{"compound": "Y2O2(O2)", "space_group": "P-3m1", "method": "r2SCAN", "theoretical minimum direct energy gap [eV]": 3.69}
{"compound": "BeZnGe2As4", "space_group": "I-4", "method": "HSE06", "theoretical minimum direct energy gap [eV]": 1.59}
{"compound": "Sr2Cd2SbAsF2", "space_group": "Pmma", "method": "r2SCAN", "theoretical minimum direct energy gap [eV]": 1.40, "theoretical Eg^SOC [eV]": 1.26}
{"compound": "InAlTeO6", "space_group": "P321", "method": "HSE06", "theoretical minimum direct energy gap [eV]": 4.15}
{"compound": "In2TeO6 (indium tellurate)", "space_group": "P321", "method": "HSE06", "theoretical minimum direct energy gap [eV]": 3.16}
{"compound": "β-NaFeO2-type cadmium germanium nitride", "method": "HSE06", "theoretical minimum direct energy gap [eV]": 2.26, "theoretical Eg^SOC [eV]": 2.26}
{"compound": "Sr3Cu2Sc2O5S2", "space_group": "I4/mmm", "method": "HSE06", "theoretical minimum direct energy gap [eV]": 3.11, "theoretical Eg^SOC [eV]": 3.10, "experiment": "band gap 3.11 eV (powder, diffuse reflectance)"}
{"compound": "β-tellurium trioxide", "method": "r2SCAN+rVV10", "theoretical minimum direct energy gap [eV]": 2.06}
{"compound": "ZnMnO2", "space_group": "Pmc21", "method": "HSE06", "theoretical minimum direct energy gap [eV]": 2.25}
{"compound": "Ruddlesden-Popper SrLa2Al2O7", "method": "HSE06", "theoretical minimum direct energy gap [eV]": 4.68}
{"compound": "Ca2BiScO6", "space_group": "P21/c", "method": "r2SCAN", "theoretical minimum direct energy gap [eV]": 2.82}
{"compound": "rhombohedral barium cyanamide", "method": "r2SCAN", "theoretical minimum direct energy gap [eV]": 2.58}